{"compound": "NaLiSO", "space_group": "P3m1", "method": "revPBE", "calculated minimum direct band gap [eV]": 0.441}
{"compound": "ordered AlP0.5As0.5", "space_group": "P3m1", "system": "at 2 GPa", "method": "DFT-PBE", "lattice parameter a [angstrom]": 3.930, "lattice parameter c [angstrom]": 12.92, "ρ_calc [g/cm³]": 3.072, "average distance from each atom to its closest neighbor [angstrom]": 2.397, "smallest first-neighbour distance of phosphorus [angstrom]": 2.373, "maximum distance from P to its first-shell neighbors [angstrom]": 2.392}
{"compound": "Ag2PbGeO4", "space_group": "P-3m1", "system": "at 6 GPa", "method": "DFT (LDA)", "calculated band gap Eg [eV]": 0.00}
{"compound": "PtSn4-type IrSn4", "system": "-1.5% biaxial strain in the (001) plane", "method": "DFT-r2SCAN", "mean in-plane stress σ∥ (positive = tensile) [GPa]": -1.867}
{"compound": "ordered W0.5Mo0.5", "space_group": "Cmmm", "method": "DFT-PBE", "average DOS within approximately ±0.2 eV of the Fermi level [states/eV per atom]": 0.534, "average band velocity magnitude at EF [10⁵ m/s]": 7.728, "relative energy E_rel (reference: Ama2 structure) [meV atom⁻¹]": -89.43}
{"compound": "HfPtSe4", "space_group": "C2/m", "system": "-1.5% biaxial strain in the (100) plane", "method": "DFT (LDA)", "average DOS within approximately ±0.2 eV of the Fermi level [states/eV per atom]": 0.150}
{"compound": "Ga3Se2S", "system": "2D form", "method": "r2SCAN+D3(BJ)", "remark": "doubtful", "harmonic mean of the directional hole effective masses [m_e]": 2.947}
{"compound": "ordered Hg3P0.5As1.5", "space_group": "R-3m", "method": "DFT-PBEsol", "ρ_calc [g/cm³]": 9.477, "lattice parameter a [angstrom]": 8.706, "lattice parameter c [angstrom]": 11.69, "average nearest-neighbor distance at the 4-coordinate Hg site [angstrom]": 2.760}
{"compound": "In2GaSb3", "space_group": "P3m1", "method": "DFT-r2SCAN", "c33 [GPa]": 92.42, "c44 [GPa]": 22.24, "Voigt-Reuss-Hill Poisson ratio ν_VRH": 0.270, "empirically estimated Vickers hardness [GPa]": 3.779, "longitudinal wave velocity of the polycrystalline aggregate [km s⁻¹]": 3.781, "transverse sound velocity vt of the polycrystalline aggregate [km s⁻¹]": 2.123}
{"compound": "ordered Zr0.25Ti0.75O2", "space_group": "Cmmm", "method": "GFN1-xTB (tight binding)", "remark": "without LO-TO splitting", "highest phonon wavenumber at q = 0 (without LO–TO splitting) [cm⁻¹]": 685}
{"compound": "ZrSi3C2Ge2", "space_group": "Pmm2", "method": "PET-MAD-S 1.6 (machine-learned potential)", "formation enthalpy [eV atom⁻¹]": 0.12}
{"compound": "ZrSi4CGe4", "space_group": "R3m", "method": "rev-vdW-DF2", "mean atomic volume [Å3/atom]": 19.6}
{"compound": "NaCl-type cerium monosulfide", "method": "DFT-PBE", "mean atomic volume [Å3/atom]": 23.0, "expt.": "volume = 24.11 Å³/atom (diffraction)"}
{"compound": "chromium(II) chloride (CrCl2)", "space_group": "Pnn2", "method": "SevenNet-0 (machine-learned potential)", "formation enthalpy [eV atom⁻¹]": -1.07, "expt.": "CrCl2 (Pnnm): formation enthalpy = -94.56 kcal/mol (298 K)"}
{"compound": "α-Si3N4", "space_group": "P31c", "system": "+1.6% uniaxial strain along [0001]", "method": "DFT-PBEsol", "strain averaged over the two transverse directions [%]": -0.368}
{"compound": "rock-salt silver chloride", "space_group": "Fm-3m", "method": "DFT-PBE", "calculated minimum direct band gap [eV]": 3.079, "expt.": "smallest direct gap = 5.15 eV"}
{"compound": "AgCrTe2", "space_group": "R3m", "method": "revPBE+U", "highest spin magnetic moment among all atomic sites [μ_B]": 3.625}
{"compound": "tantalum ditelluride (TaTe2)", "space_group": "P63/mmc", "method": "DFT (LDA)", "mean atomic volume [Å3/atom]": 25.2, "expt.": "TaTe2 (C2/m): volume = 26.32 Å³/atom (diffraction)"}
{"compound": "alpha-quartz SiO2", "space_group": "P3221", "method": "DFT-PBE", "static εr": 4.6, "expt.": "static permittivity = 4.52 (quartz)"}
{"compound": "AuGaAsCl", "space_group": "I212121", "method": "DFT-PBE", "remark": "doubtful: the gap is so narrow that the bands may be inverted", "conduction-band effective mass [m_e]": 0.09}
{"compound": "WC-type molybdenum phosphide", "system": "-3% biaxial strain in the (10-10) plane", "method": "DFT-PBEsol", "average DOS within approximately ±0.2 eV of the Fermi level [states/eV per atom]": 0.416, "average band velocity magnitude at EF [10⁵ m/s]": 5.922}
{"compound": "InGa3N2AsP", "space_group": "Cm", "method": "DFT-PBE", "lattice parameter a [angstrom]": 11.97, "b-axis lattice constant [angstrom]": 3.705, "lattice parameter c [angstrom]": 6.415, "ρ_calc [g/cm³]": 5.423, "average distance from each atom to its closest neighbor [angstrom]": 2.121, "conventional unit cell angle β [degrees]": 99.79}
{"compound": "PbSrHfSnO6", "space_group": "P4/mmm", "method": "DFT-PBEsol", "conduction-band effective mass [m_e]": 0.43}
{"compound": "indium vanadate (InVO4)", "space_group": "Cmmm", "method": "DFT-PBEsol", "harmonic mean of the directional hole effective masses [m_e]": 1.879}
{"compound": "In3Sn", "space_group": "Cmmm", "system": "+0.75% biaxial strain in the (010) plane", "method": "DFT-r2SCAN", "mean atomic volume [Å3/atom]": 26.9}
{"compound": "ScBi2FeO6", "space_group": "R3", "method": "DFT-r2SCAN", "remark": "not the ground state; doubtful", "conduction-band effective mass [m_e]": 3.68}
{"compound": "Zn2GeSe3", "space_group": "P3m1", "method": "DFT-HSE06", "calculated minimum direct band gap [eV]": 1.853}
{"compound": "La2SSe2", "space_group": "P-6m2", "system": "-1.5% biaxial strain in the (10-10) plane", "method": "DFT (LDA)", "calculated minimum direct band gap [eV]": 1.331}
{"compound": "ScGaN2", "space_group": "C2/m", "method": "DFT-PBE", "average nearest-neighbor distance at the 6-coordinate Ga site [angstrom]": 2.188}
{"compound": "Ca2H2ClBr", "space_group": "P4mm", "method": "PBE+D2", "remark": "doubtful", "harmonic mean of the directional hole effective masses [m_e]": 2.066}
{"compound": "ThAu2Al2", "space_group": "P4/nmm", "method": "DFT-r2SCAN", "formation enthalpy [eV atom⁻¹]": -0.78}
{"compound": "Zn4S3O", "space_group": "P3m1", "system": "-2% biaxial strain in the (0001) plane", "method": "DFT-PBEsol", "calculated minimum direct band gap [eV]": 0.524}